MACE-MPA-0 (machine-learned potential) predicts that NaLiTaNbO6 (R3, rhombohedral) has a single-crystal elastic constant C44 of 47.56 GPa, a VRH Poisson's ratio of 0.259, a longitudinal wave speed cL in a polycrystal of 5.560 km s⁻¹, a polycrystalline shear wave velocity of 3.172 km s⁻¹ and a θD from elastic constants of 460.7 K.
MACE-MPA-0 (machine-learned potential) predicts that Nb3CP2 (P-3m1) has a single-crystal elastic constant C44 of 67.00 GPa, a VRH Poisson's ratio of 0.319, a longitudinal wave speed cL in a polycrystal of 6.429 km s⁻¹, a polycrystalline shear wave velocity of 3.315 km s⁻¹ and a θD from elastic constants of 453.6 K.
PET-MAD-S 1.6 (machine-learned potential) predicts that BaSrF4 (R-3m, rhombohedral) has a single-crystal elastic constant C44 of 32.07 GPa, a VRH Poisson's ratio of 0.298, a longitudinal wave speed cL in a polycrystal of 4.812 km s⁻¹, a polycrystalline shear wave velocity of 2.579 km s⁻¹ and a θD from elastic constants of 327.3 K.
MACE-MPA-0 (machine-learned potential) predicts that GeSi2C3 (P3m1) has a single-crystal elastic constant C44 of 118.9 GPa.
SevenNet-0 (machine-learned potential) predicts that LiNi6P4 (P-6m2, hexagonal) has a single-crystal elastic constant C44 of 32.14 GPa, a VRH Poisson's ratio of 0.404, a longitudinal wave speed cL in a polycrystal of 5.992 km s⁻¹, a polycrystalline shear wave velocity of 2.404 km s⁻¹ and a θD from elastic constants of 355.8 K.
Tersoff (force field) predicts that Ge5Si9 (R3m, rhombohedral) has a single-crystal elastic constant C44 of 48.76 GPa, a VRH Poisson's ratio of 0.246, an empirical-model Hv of 8.262 GPa, a longitudinal wave speed cL in a polycrystal of 6.817 km s⁻¹, a polycrystalline shear wave velocity of 3.957 km s⁻¹ and a θD from elastic constants of 474.6 K.
PET-MAD-S 1.6 (machine-learned potential) predicts that Ga2AlAs2Bi (I-4m2) has a single-crystal elastic constant C44 of 48.33 GPa, a VRH Poisson's ratio of 0.245, a longitudinal wave speed cL in a polycrystal of 4.323 km s⁻¹, a polycrystalline shear wave velocity of 2.514 km s⁻¹ and a θD from elastic constants of 281.4 K.
MACE-MPA-0 (machine-learned potential) gives WSiC2 (R3m, rhombohedral) a single-crystal elastic constant C44 of 71.26 GPa, a VRH Poisson's ratio of 0.287, a longitudinal wave speed cL in a polycrystal of 5.854 km s⁻¹, a polycrystalline shear wave velocity of 3.199 km s⁻¹ and a θD from elastic constants of 470.6 K.
In the lab, Be (P63/mmc) shows a C44 of 163 GPa (hexagonal, single crystal, 298 K, adiabatic), a Poisson's ratio of 0.05 (hexagonal), a longitudinal speed of sound of 12.89 km/s (polycrystal, 295 K), a transverse speed of sound of 8880 m/s (293 K) and a Debye temperature of 1390 K (0 K, calorimetric, low-temperature limit). PET-OMAD-S (machine-learned potential) predicts that Be (P63/mmc, hexagonal) has a single-crystal elastic constant C44 of 147.9 GPa, a VRH Poisson's ratio of 0.092, a longitudinal wave speed cL in a polycrystal of 12.47 km s⁻¹, a polycrystalline shear wave velocity of 8.359 km s⁻¹ and a θD from elastic constants of 1370 K.
BLYP predicts that Al2NP (R3m, rhombohedral) has a single-crystal elastic constant C44 of 56.89 GPa.
As measured, TiN (Fm-3m) has a C44 of 163 GPa (cubic), a Poisson's ratio of 0.25, a longitudinal speed of sound of 9.4 km/s (Brillouin scattering), a transverse speed of sound of 5.72 km/s (Brillouin scattering) and a Debye temperature of 636 K (B1, calorimetric, computed per mole of metal atoms, not per mole of all atoms, low-temperature specific heat). GGA-PBE predicts that osbornite (TiN) has a single-crystal elastic constant C44 of 160.6 GPa, a VRH Poisson's ratio of 0.230, a longitudinal wave speed cL in a polycrystal of 9.880 km s⁻¹, a polycrystalline shear wave velocity of 5.850 km s⁻¹ and a θD from elastic constants of 908.5 K.
EAM (force field) predicts that PtCuAl3 (P3m1, trigonal) (remark: doubtful: it relaxed to a cell whose proportions differ from the given one's by over 8%) has a single-crystal elastic constant C44 of 21.78 GPa.
SevenNet-l3i5 (machine-learned potential) gives Co4NiSn10 (I4/mmm, tetragonal) a single-crystal elastic constant C44 of 17.83 GPa, a VRH Poisson's ratio of 0.358, a longitudinal wave speed cL in a polycrystal of 3.694 km s⁻¹, a polycrystalline shear wave velocity of 1.737 km s⁻¹ and a θD from elastic constants of 212.6 K.
SevenNet-0 (machine-learned potential) gives RhIrAl2 (P4/mmm, tetragonal) a single-crystal elastic constant C44 of 53.87 GPa, a VRH Poisson's ratio of 0.412, a longitudinal wave speed cL in a polycrystal of 5.068 km s⁻¹, a polycrystalline shear wave velocity of 1.959 km s⁻¹ and a θD from elastic constants of 276.6 K.
PET-OMat-S (machine-learned potential) gives Al5PAsSb3 (R3m) a single-crystal elastic constant C44 of 28.06 GPa.
SevenNet-0 (machine-learned potential) gives HfZrNi6B (P4mm, tetragonal) a single-crystal elastic constant C44 of 49.40 GPa.
In experiments on NiFeCo (Fm-3m), the Poisson's ratio is 0.35 (polycrystal). MACE-MPA-0 (machine-learned potential) gives NiFeCo (I4mm) a single-crystal elastic constant C44 of 106.4 GPa, a VRH Poisson's ratio of 0.317, a longitudinal wave speed cL in a polycrystal of 5.619 km s⁻¹, a polycrystalline shear wave velocity of 2.906 km s⁻¹ and a θD from elastic constants of 431.9 K.
GGA-PBEsol predicts that In3P2Sb (P3m1, trigonal) has a single-crystal elastic constant C44 of 22.82 GPa, a VRH Poisson's ratio of 0.300, an empirical-model Hv of 3.854 GPa, a longitudinal wave speed cL in a polycrystal of 4.162 km s⁻¹, a polycrystalline shear wave velocity of 2.223 km s⁻¹ and a θD from elastic constants of 242.6 K.
rigid-ion Morse (force field) gives Mg2SnGeO6 (R3, rhombohedral) a single-crystal elastic constant C44 of 57.76 GPa, a VRH Poisson's ratio of 0.294, a longitudinal wave speed cL in a polycrystal of 7.187 km s⁻¹, a polycrystalline shear wave velocity of 3.885 km s⁻¹ and a θD from elastic constants of 586.5 K.
SevenNet-l3i5 (machine-learned potential) predicts that MnNi3N (P4/mmm, tetragonal) has a single-crystal elastic constant C44 of 38.92 GPa.
PET-OMat-S (machine-learned potential) gives ZrTaNb4N6 (P3m1, trigonal) a single-crystal elastic constant C44 of 159.8 GPa.
PET-OMat-S (machine-learned potential) predicts that In4GaSb2As3 (R3m) has a single-crystal elastic constant C44 of 21.01 GPa.
PET-OMat-S (machine-learned potential) gives CoNiAl2 (R3m, rhombohedral) a single-crystal elastic constant C44 of 62.75 GPa, a VRH Poisson's ratio of 0.310, a longitudinal wave speed cL in a polycrystal of 6.055 km s⁻¹, a polycrystalline shear wave velocity of 3.177 km s⁻¹ and a θD from elastic constants of 451.8 K.
PET-OMat-S (machine-learned potential) gives Ge3S2Se (P-3m1) a single-crystal elastic constant C44 of 52.32 GPa, a VRH Poisson's ratio of 0.254, a longitudinal wave speed cL in a polycrystal of 4.657 km s⁻¹, a polycrystalline shear wave velocity of 2.675 km s⁻¹ and a θD from elastic constants of 320.8 K.